Relaxed structures from a DFT study of Pd on B's site in BAs (F-43m)

They can include metastable forms and reference structures, such as a clean host or a free molecule. Learned potentials proposed many of the starting structures, and made any amorphous part.

A periodic cell (As64B63Pd, charge +1), relaxed in r2SCAN with forces of up to 0.19 eV/Å left:
128
Lattice="-9.5689 0 9.5689 0 9.5689 9.5689 -9.5689 9.5689 0" pbc="T T T"
B -4.786 4.785 0.009
B -7.147 7.149 0.005
B -2.422 0.002 2.42
B -4.783 2.393 2.39
B -7.175 4.783 2.393
B -9.563 7.14 2.425
B -4.782 7.175 2.392
As -3.587 3.589 3.586
As -5.981 5.983 3.588
As -8.375 8.377 3.592
As -10.761 10.762 3.592
B -4.787 0.012 4.787
B -7.174 2.394 4.781
B -2.392 2.393 4.782
B -9.559 4.782 4.786
B -4.784 4.785 4.783
B -0.01 4.786 4.785
B -11.961 7.177 4.789
B -7.176 7.177 4.784
B -2.392 7.175 4.782
B -9.568 9.569 4.785
B -4.784 9.558 4.785
B -7.177 11.961 4.787
As -5.981 3.589 5.98
As -8.373 5.984 5.982
As -3.588 5.982 5.981
As -10.765 8.374 5.981
As -5.982 8.373 5.982
As -13.155 10.765 5.981
As -8.373 10.764 5.982
As -10.766 13.155 5.981
B -7.15 0.008 7.149
B -9.562 2.422 7.142
B -0.006 7.149 7.146
B -4.782 2.394 7.174
B -11.962 4.79 7.176
B -7.176 4.786 7.174
B -2.393 4.783 7.175
B -14.351 7.179 7.178
B -9.569 7.179 7.175
B -4.785 7.176 7.175
B -11.959 9.57 7.175
B -7.177 9.569 7.176
B -9.569 11.96 7.175
B -4.787 11.961 7.177
B -7.178 14.35 7.177
As -8.373 3.595 8.372
As -10.764 5.984 8.371
As -5.983 5.983 8.371
As -13.153 8.374 8.371
As -8.373 8.373 8.372
As -3.594 8.376 8.373
As -15.538 10.762 8.373
As -10.763 10.765 8.371
As -5.983 10.765 8.371
As -13.155 13.155 8.372
As -8.373 13.154 8.372
As -10.762 15.539 8.374
B -11.986 2.422 9.566
B -7.142 2.424 9.56
B -9.566 4.79 9.566
B -4.787 4.783 9.557
B -2.425 7.141 9.561
B -11.96 7.177 9.568
B -7.176 7.179 9.567
B -14.346 9.569 9.568
B -9.569 9.568 9.568
B -4.786 9.569 9.566
B -11.959 11.959 9.567
B -7.176 11.961 9.568
B -9.568 14.348 9.568
Pd -9.59 19.123 9.597
As -10.76 3.594 10.758
As -13.155 5.982 10.764
As -8.372 5.985 10.763
As -15.54 8.376 10.761
As -10.764 8.372 10.764
As -5.982 8.375 10.762
As -13.152 10.764 10.763
As -8.373 10.765 10.762
As -3.592 10.762 10.759
As -15.527 13.179 10.775
As -10.764 13.153 10.763
As -5.982 13.156 10.765
As -13.183 15.523 10.774
As -8.374 15.541 10.762
As -17.787 10.914 10.905
As -10.925 17.767 10.924
B -9.568 2.424 11.986
B -11.96 4.784 11.958
B -7.177 4.79 11.961
B -9.569 7.177 11.96
B -4.79 7.178 11.96
B -16.71 9.563 11.987
B -11.96 9.567 11.96
B -7.176 9.571 11.958
B -14.347 11.959 11.959
B -9.567 11.96 11.959
B -11.96 14.346 11.96
As -10.765 5.981 13.153
As -13.156 8.372 13.156
As -8.373 8.375 13.151
As -15.525 10.775 13.18
As -10.764 10.764 13.151
As -5.981 10.766 13.153
As -17.935 13.182 13.18
As -13.157 13.157 13.157
As -8.372 13.155 13.155
As -10.774 15.522 13.183
As -15.551 15.551 13.158
As -13.183 17.935 13.182
B -7.179 7.179 14.349
B -9.568 9.569 14.345
B -11.959 11.959 14.347
B -14.353 14.354 14.352
As -10.762 8.376 15.539
As -13.179 10.775 15.526
As -8.374 10.763 15.538
As -15.549 13.159 15.549
As -10.775 13.179 15.526
As -17.936 15.53 15.53
As -13.16 15.551 15.55
As -15.532 17.935 15.531
B -11.987 9.563 16.711
As -10.904 10.91 17.788
As -17.802 17.799 17.801
As -13.18 13.182 17.934
As -15.53 15.53 17.935

A periodic cell (As64B63Pd, atomic moments summing to 0.7 μB), relaxed in r2SCAN with forces of up to 0.12 eV/Å left:
128
Lattice="-9.5689 0 9.5689 0 9.5689 9.5689 -9.5689 9.5689 0" pbc="T T T"
B -4.782 4.783 0
B -9.57 7.167 2.409
B -9.564 11.985 2.425
As -3.589 3.588 3.585
As -5.982 5.985 3.585
As -8.373 8.378 3.59
As -10.767 10.763 3.595
B -4.782 0.006 4.778
B -2.392 2.395 4.786
B -9.565 4.787 4.782
B -4.786 4.785 4.782
B -11.963 7.18 4.783
B -7.181 7.177 4.784
B -9.569 9.57 4.785
B -4.785 9.563 4.782
B -7.177 11.961 4.785
As -5.984 3.587 5.979
As -8.372 5.978 5.982
As -3.59 5.986 5.979
As -10.765 8.374 5.98
As -5.983 8.372 5.979
As -13.157 10.768 5.981
As -8.374 10.765 5.981
As -10.765 13.162 5.982
B -2.428 9.567 7.137
B -4.784 2.394 7.178
B -7.183 4.775 7.18
B -2.389 4.795 7.178
B -14.346 7.176 7.169
B -9.571 7.175 7.174
B -4.79 7.177 7.176
B -11.96 9.57 7.175
B -7.179 9.568 7.175
B -9.567 11.965 7.175
B -4.788 11.96 7.173
As -8.381 3.575 8.377
As -10.765 5.976 8.37
As -5.987 5.979 8.37
As -13.153 8.372 8.37
As -8.375 8.372 8.369
As -3.596 8.376 8.368
As -15.546 10.755 8.367
As -10.764 10.768 8.369
As -5.986 10.766 8.37
As -13.154 13.162 8.371
As -8.373 13.162 8.37
As -10.755 15.563 8.372
B -9.571 4.779 9.566
B -4.786 4.787 9.561
B -11.959 7.174 9.565
B -7.181 7.175 9.566
B -2.416 7.165 9.566
B -14.348 9.568 9.565
B -9.569 9.57 9.566
B -4.792 9.569 9.565
B -16.725 11.969 9.567
B -11.958 11.965 9.565
B -7.179 11.965 9.565
B -2.43 11.984 9.56
B -9.567 14.361 9.564
As -10.762 3.579 10.757
As -13.154 5.979 10.763
As -8.375 5.976 10.76
As -15.545 8.373 10.757
As -10.765 8.371 10.761
As -5.985 8.373 10.761
As -13.152 10.766 10.759
As -8.374 10.769 10.761
As -3.601 10.763 10.762
As -15.531 13.171 10.764
As -10.762 13.163 10.758
As -5.986 13.162 10.762
As -13.172 15.537 10.764
As -8.375 15.564 10.751
As -17.812 10.887 10.913
As -10.917 17.847 10.909
B -11.957 4.778 11.954
B -7.179 4.782 11.958
B -14.351 7.178 11.955
B -9.569 7.175 11.956
B -4.788 7.179 11.958
B -16.708 9.569 11.993
B -11.96 9.569 11.956
B -7.18 9.57 11.956
B -2.444 9.566 12.006
B -14.347 11.96 11.957
B -9.57 11.965 11.956
B -4.791 11.964 11.957
B -11.959 14.355 11.956
B -7.183 14.363 11.955
As -10.765 5.978 13.151
As -13.156 8.372 13.154
As -8.373 8.372 13.151
As -15.526 10.768 13.176
As -10.764 10.766 13.15
As -5.985 10.767 13.153
As -17.944 13.175 13.177
As -13.155 13.159 13.151
As -8.374 13.16 13.152
As -15.55 15.547 13.151
As -10.768 15.538 13.168
As -13.185 17.946 13.181
B -9.571 4.783 14.347
B -11.959 7.177 14.348
B -7.173 7.175 14.343
B -9.57 9.568 14.344
B -11.962 11.961 14.344
B -7.182 11.961 14.35
B -14.352 14.352 14.349
As -10.761 8.374 15.542
As -13.179 10.767 15.522
As -8.372 10.755 15.543
As -15.55 13.156 15.547
As -10.768 13.17 15.527
As -17.94 15.528 15.522
As -13.154 15.548 15.545
As -15.517 17.942 15.514
B -9.555 7.145 16.698
B -9.571 11.968 16.724
B -16.743 14.352 16.74
B -11.962 14.35 16.743
B -16.689 19.124 16.684
As -10.916 10.883 17.812
As -17.775 17.807 17.77
As -13.181 13.176 17.94
As -15.524 15.528 17.937
B -16.702 16.714 19.119
Pd -19.118 19.118 19.118

A periodic cell (As27B26Pd, charge -2, net moment 1 μB), relaxed in HSE06 with forces of up to 0.12 eV/Å left:
54
Lattice="-7.1767 0 7.1767 0 7.1767 7.1767 -7.1767 7.1767 0" pbc="T T T"
B -4.783 2.392 2.399
B -7.183 4.789 2.425
B -9.56 7.169 2.423
B -4.774 7.202 2.429
B -7.155 9.584 2.429
As -3.581 3.597 3.596
As -5.975 5.99 3.595
As -8.363 8.379 3.595
B -7.201 2.434 4.768
B -9.566 4.787 4.802
B -4.778 4.794 4.813
B -7.169 7.185 4.807
B -9.562 9.574 4.812
As -5.981 3.582 5.993
As -8.369 5.986 5.992
As -3.564 5.996 5.991
As -10.776 8.373 5.993
As -5.969 8.384 5.993
As -8.358 10.787 5.991
B -9.578 2.422 7.166
B -11.936 4.77 7.167
B -7.17 4.788 7.196
B -9.568 7.184 7.196
B -4.77 7.186 7.196
B -11.955 9.58 7.218
B -7.169 9.581 7.196
B -9.557 11.969 7.214
As -8.362 3.576 8.378
As -10.783 5.992 8.377
As -5.971 5.988 8.386
As -8.368 8.382 8.386
As -3.557 8.379 8.377
As -10.756 10.775 8.373
As -5.975 10.793 8.377
As -13.1 8.441 8.497
As -8.405 13.114 8.482
B -9.555 4.802 9.575
B -7.17 7.184 9.59
B -9.563 9.58 9.592
B -11.951 11.968 9.592
As -8.364 5.991 10.791
As -10.766 8.366 10.767
As -5.975 8.378 10.79
As -13.166 10.765 10.768
As -8.349 10.783 10.766
As -10.746 13.181 10.765
B -9.595 7.22 11.942
B -14.315 11.934 11.944
B -11.922 14.327 11.942
B -11.949 9.583 11.979
As -8.528 8.551 13.014
As -12.988 12.99 13.011
As -10.757 10.773 13.192
Pd -7.153 7.196 14.217

A periodic cell (As27B26Pd, net moment 1 μB), relaxed in HSE06 with forces of up to 0.16 eV/Å left:
54
Lattice="-7.1767 0 7.1767 0 7.1767 7.1767 -7.1767 7.1767 0" pbc="T T T"
B -2.448 2.457 0.022
B -4.733 4.73 0.015
B -2.393 0.015 2.406
B -4.791 2.386 2.421
B -0.015 2.404 2.406
B -7.169 4.779 2.409
B -2.387 4.798 2.421
B -4.79 7.171 2.401
As -3.59 3.593 3.602
As -5.983 5.985 3.599
As -8.374 8.377 3.6
B -7.206 2.439 4.766
B -9.57 4.788 4.793
B -4.785 4.791 4.804
B -11.934 7.156 4.776
B -7.178 7.181 4.797
B -9.571 9.571 4.803
B -4.785 9.572 4.793
As -5.999 3.598 5.981
As -8.376 5.986 5.985
As -3.589 6.002 5.985
As -10.767 8.36 5.986
As -5.981 8.376 5.986
As -8.357 10.763 5.984
B -4.803 2.384 7.156
B -7.182 4.794 7.193
B -2.375 4.8 7.158
B -9.569 7.177 7.194
B -4.786 7.185 7.193
B -7.175 9.566 7.194
As -8.381 3.602 8.379
As -10.764 5.979 8.377
As -5.986 5.991 8.381
As -8.37 8.37 8.379
As -3.591 8.383 8.378
As -10.766 10.768 8.378
As -5.977 10.759 8.379
As -13.112 8.439 8.48
As -8.425 13.094 8.492
B -4.787 4.789 9.572
B -7.179 7.182 9.591
B -9.567 9.57 9.57
As -8.364 5.995 10.793
As -10.777 8.377 10.755
As -5.995 8.369 10.794
As -13.158 10.753 10.751
As -8.373 10.782 10.754
As -10.756 13.159 10.756
B -9.601 7.206 11.949
B -14.326 11.924 11.945
As -8.584 8.611 13.05
As -12.947 12.93 13.047
As -10.765 10.768 13.168
Pd -7.183 7.171 14.151

A periodic cell (As27B26Pd, charge -3), relaxed in HSE06 with forces of up to 0.18 eV/Å left:
54
Lattice="-7.1767 0 7.1767 0 7.1767 7.1767 -7.1767 7.1767 0" pbc="T T T"
B -4.762 7.202 2.448
B -7.156 9.596 2.441
As -3.583 3.595 3.591
As -5.989 5.985 3.575
As -8.367 8.369 3.574
B -9.575 4.78 4.794
B -4.791 4.795 4.803
B -7.177 7.179 4.797
B -9.562 9.558 4.803
B -4.781 9.576 4.806
B -7.147 11.928 4.78
As -5.979 3.573 5.988
As -8.376 5.982 5.987
As -3.567 5.987 5.986
As -10.794 8.376 5.986
As -5.979 8.377 5.993
As -8.37 10.781 5.983
Pd -7.005 0.133 7.087
B -7.174 4.78 7.191
B -9.583 7.182 7.19
B -4.778 7.175 7.191
B -11.911 9.629 7.223
B -7.183 9.573 7.192
B -9.545 11.98 7.221
As -8.365 3.559 8.372
As -10.804 5.991 8.372
As -5.977 5.981 8.385
As -8.38 8.376 8.385
As -3.565 8.367 8.376
As -10.727 10.805 8.361
As -5.99 10.786 8.377
As -8.363 13.157 8.413
As -12.989 8.553 8.562
B -9.558 4.801 9.559
B -7.178 7.178 9.591
B -9.572 9.576 9.596
B -4.792 9.561 9.575
B -11.956 11.962 9.594
B -7.211 11.968 9.581
B -9.554 14.32 9.58
As -8.374 5.982 10.793
As -10.761 8.352 10.787
As -5.983 8.373 10.791
As -13.179 10.769 10.782
As -8.353 10.768 10.764
As -10.758 13.181 10.76
B -11.948 14.307 11.95
B -9.591 7.22 11.961
B -7.22 9.589 11.958
As -13.028 13.004 13.029
As -8.492 8.498 13.054
As -10.762 10.766 13.188
B -9.581 9.579 14.332
B -11.956 11.941 14.335

A periodic cell (As27B26Pd, charge -1, net moment 2 μB), relaxed in HSE06:
54
Lattice="-7.1767 0 7.1767 0 7.1767 7.1767 -7.1767 7.1767 0" pbc="T T T"
B -2.44 2.445 0.021
B -4.735 4.734 0.021
B -4.795 2.381 2.415
B -9.565 7.17 2.397
As -3.588 3.589 3.596
As -5.986 5.986 3.577
As -8.367 8.37 3.577
B -7.206 2.432 4.78
B -9.568 4.785 4.794
B -4.79 4.793 4.793
B -11.927 7.148 4.779
B -7.176 7.178 4.788
B -9.562 9.562 4.794
B -4.784 9.571 4.793
B -7.146 11.924 4.78
As -5.987 3.592 5.983
As -8.371 5.983 5.983
As -3.587 5.989 5.983
As -10.765 8.366 5.983
As -5.981 8.372 5.983
As -8.365 10.763 5.983
B -4.77 2.411 7.181
B -7.177 4.79 7.191
B -9.567 7.176 7.191
B -4.785 7.179 7.19
B -7.175 9.566 7.19
B -9.582 11.944 7.181
As -8.373 3.591 8.38
As -10.767 5.981 8.38
As -5.981 5.985 8.385
As -13.094 8.445 8.438
As -8.37 8.371 8.385
As -3.585 8.375 8.38
As -10.764 10.766 8.366
As -5.979 10.765 8.38
As -8.435 13.087 8.438
B -9.557 4.798 9.592
B -11.963 7.186 9.574
B -7.176 7.178 9.595
B -14.345 9.572 9.574
B -9.57 9.572 9.579
B -11.959 11.96 9.579
B -7.184 11.96 9.574
As -8.363 5.99 10.803
As -10.778 8.365 10.756
As -5.989 8.366 10.803
As -13.166 10.752 10.755
As -8.362 10.78 10.755
As -10.751 13.167 10.756
B -9.602 7.208 11.955
As -8.579 8.591 13.049
As -12.95 12.942 13.049
As -10.764 10.766 13.172
Pd -7.177 7.178 14.128

A periodic cell (As27B26Pd, charge -1), relaxed in HSE06 with forces of up to 0.39 eV/Å left:
54
Lattice="-7.1767 0 7.1767 0 7.1767 7.1767 -7.1767 7.1767 0" pbc="T T T"
B -7.167 4.773 2.432
B -9.565 7.18 2.425
B -4.787 7.175 2.425
B -7.185 9.582 2.432
As -3.588 3.59 3.592
As -5.975 5.976 3.615
As -8.377 8.379 3.615
B -4.775 4.78 4.817
B -7.176 7.178 4.809
B -9.577 9.575 4.817
As -5.998 3.576 5.98
As -8.379 5.977 5.987
As -3.567 6.001 5.983
As -10.785 8.355 5.983
As -5.973 8.379 5.987
As -8.354 10.779 5.98
B -4.826 2.358 7.179
B -7.179 4.782 7.188
B -9.578 7.174 7.189
B -4.774 7.182 7.189
B -7.173 9.574 7.188
B -9.526 11.998 7.179
As -8.376 3.576 8.367
As -10.789 5.979 8.365
As -5.978 5.983 8.371
As -8.374 8.373 8.371
As -3.563 8.376 8.365
As -10.764 10.766 8.37
As -5.976 10.779 8.367
As -13.142 8.413 8.529
As -8.387 13.119 8.529
B -9.568 4.793 9.569
B -7.176 7.178 9.574
B -9.568 9.569 9.572
B -4.784 9.563 9.569
B -11.961 11.963 9.572
As -8.371 5.984 10.769
As -10.772 8.366 10.754
As -5.981 8.371 10.769
As -13.165 10.76 10.755
As -8.363 10.772 10.755
As -10.757 13.166 10.755
B -9.597 7.208 11.923
B -7.202 9.606 11.918
B -14.327 11.926 11.918
B -11.932 14.324 11.923
B -11.956 9.575 11.967
B -9.573 11.957 11.967
As -8.528 8.552 13.003
As -13.001 12.98 13.003
As -10.764 10.766 13.176
Pd -7.176 7.178 14.247
B -9.588 9.598 14.33
B -11.941 11.934 14.33

A periodic cell (As27B26Pd, charge +1, net moment 2 μB), relaxed in HSE06 with forces of up to 0.20 eV/Å left:
54
Lattice="-7.1767 0 7.1767 0 7.1767 7.1767 -7.1767 7.1767 0" pbc="T T T"
B -2.414 0.025 2.423
B -4.782 2.395 2.392
B -0.019 2.419 2.425
B -7.156 4.76 2.424
B -2.393 4.784 2.393
B -4.761 7.154 2.423
As -3.588 3.589 3.586
As -5.98 5.98 3.605
As -8.372 8.375 3.605
B -4.763 0.014 4.756
B -7.167 2.417 4.755
B -2.396 2.398 4.795
B -9.569 4.784 4.794
B -4.78 4.781 4.795
B -0.008 4.762 4.755
B -7.176 7.178 4.794
B -2.412 7.165 4.756
B -4.783 9.571 4.794
As -5.991 3.595 5.978
As -8.372 5.982 5.981
As -3.592 5.991 5.979
As -10.76 8.364 5.979
As -5.98 8.373 5.981
As -8.361 10.761 5.978
B -9.592 2.42 7.173
B -4.789 2.391 7.15
B -7.179 4.787 7.182
B -2.387 4.788 7.15
B -9.569 7.174 7.182
B -4.783 7.181 7.182
B -7.173 9.568 7.182
As -8.374 3.59 8.364
As -10.765 5.978 8.363
As -5.983 5.986 8.365
As -8.369 8.37 8.365
As -3.587 8.377 8.363
As -10.764 10.766 8.393
As -5.978 10.765 8.364
As -13.039 8.496 8.552
As -8.49 13.036 8.552
B -4.793 4.794 9.57
B -7.176 7.178 9.567
B -9.559 9.561 9.57
As -8.369 5.982 10.753
As -10.76 8.38 10.767
As -5.983 8.373 10.753
As -13.153 10.769 10.767
As -8.376 10.764 10.766
As -10.769 13.152 10.768
As -8.529 8.538 13.003
As -13 12.995 13.003
As -10.764 10.766 13.165
Pd -7.176 7.178 14.325
B -11.937 11.936 14.35

A periodic cell (As27B26Pd, charge +1), relaxed in HSE06:
54
Lattice="-7.1767 0 7.1767 0 7.1767 7.1767 -7.1767 7.1767 0" pbc="T T T"
B -2.472 2.477 0.054
B -4.703 4.702 0.054
B -2.387 0.018 2.376
B -4.798 2.377 2.443
B -7.163 4.784 2.379
B -2.377 4.802 2.443
B -4.789 7.161 2.376
As -3.588 3.59 3.604
As -5.986 5.987 3.58
As -8.366 8.369 3.58
B -7.206 2.437 4.788
B -9.564 4.791 4.79
B -4.79 4.794 4.786
B -11.935 7.157 4.797
B -7.176 7.178 4.783
B -2.418 7.198 4.797
B -9.562 9.561 4.786
B -4.788 9.565 4.79
B -7.146 11.919 4.788
As -5.996 3.613 5.977
As -8.369 5.987 5.979
As -3.605 5.997 5.979
As -10.747 8.358 5.979
As -5.983 8.368 5.979
As -8.356 10.743 5.977
B -4.78 2.401 7.127
B -2.395 4.778 7.127
B -7.182 4.799 7.191
B -9.559 7.172 7.192
B -4.793 7.183 7.192
B -7.171 9.557 7.191
As -8.382 3.618 8.385
As -10.74 5.971 8.385
As -5.986 5.99 8.382
As -8.366 8.365 8.382
As -3.612 8.385 8.385
As -13.082 8.458 8.437
As -5.97 10.738 8.385
As -10.764 10.766 8.376
As -8.447 13.075 8.437
B -7.189 2.395 9.555
B -4.786 4.786 9.566
B -7.176 7.178 9.597
B -9.566 9.57 9.566
As -13.15 10.746 10.748
As -8.378 10.786 10.748
As -8.349 5.998 10.812
As -10.774 8.383 10.754
As -6.003 8.358 10.812
As -10.754 13.15 10.754
As -8.615 8.639 13.106
As -12.914 12.893 13.106
As -10.764 10.766 13.155
Pd -7.176 7.178 14.086

A periodic cell (As27B26Pd, charge -2, net moment 1 μB), relaxed in DD-RSH-CAM with forces of up to 0.14 eV/Å left:
54
Lattice="-7.1767 0 7.1767 0 7.1767 7.1767 -7.1767 7.1767 0" pbc="T T T"
B -4.783 2.392 2.399
B -7.183 4.79 2.424
B -9.558 7.168 2.422
B -4.776 7.202 2.428
B -7.155 9.583 2.429
As -3.581 3.597 3.595
As -5.975 5.991 3.595
As -8.363 8.379 3.594
B -7.2 2.434 4.769
B -9.566 4.787 4.803
B -4.778 4.794 4.812
B -7.169 7.185 4.808
B -9.562 9.574 4.811
As -5.98 3.583 5.992
As -8.369 5.986 5.993
As -3.564 5.996 5.991
As -10.776 8.374 5.992
As -5.969 8.384 5.993
As -8.359 10.786 5.99
B -9.579 2.422 7.168
B -11.936 4.77 7.169
B -7.17 4.789 7.197
B -9.569 7.184 7.197
B -4.77 7.185 7.197
B -11.956 9.58 7.217
B -7.169 9.581 7.197
B -9.555 11.97 7.214
As -8.362 3.576 8.378
As -10.783 5.992 8.378
As -5.971 5.988 8.387
As -8.368 8.382 8.387
As -3.556 8.379 8.377
As -10.755 10.775 8.373
As -5.976 10.793 8.378
As -13.104 8.438 8.493
As -8.401 13.118 8.477
B -9.555 4.802 9.575
B -7.17 7.184 9.592
B -9.563 9.58 9.593
B -11.951 11.968 9.593
As -8.365 5.99 10.791
As -10.766 8.365 10.768
As -5.974 8.379 10.79
As -13.167 10.766 10.769
As -8.348 10.783 10.768
As -10.746 13.182 10.766
B -9.594 7.219 11.943
B -14.316 11.934 11.945
B -11.922 14.327 11.943
B -11.949 9.583 11.98
As -8.531 8.554 13.013
As -12.985 12.987 13.01
As -10.757 10.773 13.192
Pd -7.152 7.197 14.207

A periodic cell (As27B26Pd, net moment 1 μB), relaxed in DD-RSH-CAM with forces of up to 0.17 eV/Å left:
54
Lattice="-7.1767 0 7.1767 0 7.1767 7.1767 -7.1767 7.1767 0" pbc="T T T"
B -2.447 2.456 0.023
B -4.733 4.731 0.016
B -2.392 0.015 2.405
B -4.791 2.386 2.421
B -0.014 2.402 2.405
B -7.168 4.781 2.408
B -2.387 4.798 2.421
B -4.791 7.17 2.4
As -3.59 3.593 3.602
As -5.983 5.985 3.599
As -8.374 8.377 3.6
B -7.205 2.438 4.767
B -9.57 4.788 4.794
B -4.785 4.791 4.805
B -11.934 7.157 4.776
B -7.178 7.181 4.797
B -9.571 9.572 4.803
B -4.785 9.572 4.793
As -5.999 3.598 5.981
As -8.376 5.986 5.985
As -3.589 6.002 5.984
As -10.766 8.36 5.985
As -5.981 8.376 5.985
As -8.357 10.763 5.983
B -4.803 2.383 7.155
B -7.182 4.794 7.193
B -2.375 4.801 7.156
B -9.569 7.177 7.194
B -4.786 7.185 7.194
B -7.175 9.566 7.194
As -8.381 3.601 8.379
As -10.764 5.979 8.378
As -5.986 5.991 8.382
As -8.37 8.37 8.38
As -3.591 8.383 8.378
As -10.766 10.768 8.379
As -5.977 10.76 8.379
As -13.113 8.438 8.478
As -8.424 13.096 8.489
B -4.788 4.789 9.573
B -7.179 7.182 9.591
B -9.567 9.57 9.572
As -8.364 5.994 10.793
As -10.777 8.377 10.756
As -5.994 8.37 10.794
As -13.159 10.753 10.752
As -8.372 10.782 10.754
As -10.756 13.159 10.757
B -9.6 7.205 11.949
B -14.327 11.924 11.945
As -8.585 8.611 13.05
As -12.947 12.931 13.047
As -10.765 10.768 13.168
Pd -7.181 7.17 14.15

A periodic cell (As27B26Pd, charge -3), relaxed in DD-RSH-CAM:
54
Lattice="-7.1767 0 7.1767 0 7.1767 7.1767 -7.1767 7.1767 0" pbc="T T T"
B -7.162 9.597 2.444
B -4.764 7.196 2.452
As -3.583 3.595 3.59
As -5.991 5.983 3.577
As -8.369 8.368 3.576
B -9.574 4.781 4.793
B -4.79 4.795 4.804
B -7.177 7.18 4.799
B -9.564 9.559 4.804
B -4.781 9.576 4.809
B -7.15 11.925 4.778
As -5.979 3.574 5.985
As -8.376 5.982 5.987
As -3.568 5.988 5.985
As -10.796 8.376 5.983
As -5.978 8.377 5.995
As -8.37 10.778 5.982
Pd -6.988 0.145 7.082
B -7.176 4.778 7.192
B -9.586 7.18 7.191
B -4.779 7.174 7.192
B -11.912 9.629 7.22
B -7.185 9.57 7.194
B -4.78 11.939 7.159
B -9.536 11.988 7.219
As -8.368 3.558 8.372
As -10.807 5.989 8.372
As -5.979 5.98 8.384
As -8.382 8.374 8.385
As -3.567 8.367 8.375
As -10.724 10.808 8.359
As -5.99 10.783 8.376
As -8.35 13.169 8.408
As -12.983 8.56 8.576
B -9.558 4.802 9.56
B -7.178 7.178 9.591
B -9.574 9.573 9.596
B -4.792 9.562 9.576
B -11.957 11.961 9.594
B -7.21 11.968 9.581
B -9.553 14.322 9.579
As -8.375 5.982 10.791
As -10.765 8.351 10.788
As -5.981 8.375 10.791
As -13.178 10.767 10.781
As -8.354 10.764 10.763
As -10.761 13.18 10.759
B -9.591 7.22 11.961
B -7.221 9.588 11.958
B -11.951 14.306 11.95
As -13.029 12.997 13.027
As -8.495 8.499 13.054
As -10.762 10.767 13.187
B -9.582 9.579 14.334

A periodic cell (As27B26Pd, charge -1, net moment 2 μB), relaxed in DD-RSH-CAM:
54
Lattice="-7.1767 0 7.1767 0 7.1767 7.1767 -7.1767 7.1767 0" pbc="T T T"
B -2.44 2.445 0.021
B -4.735 4.734 0.021
B -4.795 2.381 2.415
B -9.565 7.17 2.397
As -3.588 3.589 3.596
As -5.986 5.986 3.577
As -8.367 8.37 3.577
B -7.206 2.432 4.78
B -9.568 4.785 4.794
B -4.79 4.793 4.793
B -11.927 7.148 4.779
B -7.176 7.178 4.788
B -9.562 9.562 4.794
B -4.784 9.571 4.793
B -7.146 11.924 4.78
As -5.987 3.592 5.983
As -8.371 5.983 5.983
As -3.587 5.989 5.983
As -10.765 8.366 5.983
As -5.981 8.372 5.983
As -8.365 10.763 5.983
B -4.77 2.411 7.181
B -7.177 4.79 7.191
B -9.567 7.176 7.191
B -4.785 7.179 7.19
B -7.175 9.566 7.19
B -9.582 11.944 7.181
As -8.373 3.591 8.38
As -10.767 5.981 8.38
As -5.981 5.985 8.385
As -13.094 8.445 8.438
As -8.37 8.371 8.385
As -3.585 8.375 8.38
As -10.764 10.766 8.366
As -5.979 10.765 8.38
As -8.435 13.087 8.438
B -9.557 4.798 9.592
B -11.963 7.186 9.574
B -7.176 7.178 9.595
B -14.345 9.572 9.574
B -9.57 9.572 9.579
B -11.959 11.96 9.579
B -7.184 11.96 9.574
As -8.363 5.99 10.803
As -10.778 8.365 10.756
As -5.989 8.366 10.803
As -13.166 10.752 10.755
As -8.362 10.78 10.755
As -10.751 13.167 10.756
B -9.602 7.208 11.955
As -8.579 8.591 13.049
As -12.95 12.942 13.049
As -10.764 10.766 13.172
Pd -7.177 7.178 14.128

A periodic cell (As27B26Pd, charge -1), relaxed in DD-RSH-CAM with forces of up to 0.31 eV/Å left:
54
Lattice="-7.1767 0 7.1767 0 7.1767 7.1767 -7.1767 7.1767 0" pbc="T T T"
B -7.165 4.774 2.434
B -9.566 7.183 2.428
B -4.786 7.173 2.428
B -7.188 9.581 2.434
As -3.588 3.589 3.591
As -5.974 5.976 3.616
As -8.378 8.379 3.616
B -9.572 4.781 4.793
B -4.774 4.779 4.818
B -7.176 7.178 4.809
B -9.578 9.576 4.818
As -5.998 3.576 5.98
As -8.379 5.978 5.988
As -3.568 6 5.983
As -10.784 8.355 5.983
As -5.974 8.378 5.988
As -8.354 10.779 5.98
B -4.827 2.357 7.181
B -7.179 4.782 7.189
B -9.578 7.174 7.189
B -4.774 7.182 7.189
B -7.173 9.574 7.189
B -9.525 11.999 7.181
As -8.376 3.575 8.367
As -10.789 5.979 8.365
As -5.979 5.983 8.371
As -8.373 8.373 8.371
As -3.563 8.376 8.366
As -10.764 10.766 8.374
As -5.976 10.78 8.367
As -13.141 8.411 8.536
As -8.388 13.121 8.536
B -9.569 4.791 9.567
B -4.785 4.787 9.573
B -7.176 7.178 9.575
B -9.567 9.569 9.573
B -4.783 9.564 9.567
As -8.371 5.983 10.767
As -10.772 8.367 10.756
As -5.981 8.373 10.767
As -13.164 10.759 10.756
As -8.364 10.773 10.756
As -10.757 13.165 10.756
B -9.599 7.204 11.921
B -7.2 9.607 11.917
B -14.329 11.925 11.917
B -11.93 14.328 11.921
B -11.956 9.575 11.97
As -8.533 8.554 12.996
As -12.996 12.978 12.996
As -10.764 10.766 13.179
Pd -7.176 7.178 14.214
B -9.587 9.596 14.331
B -11.942 11.936 14.331
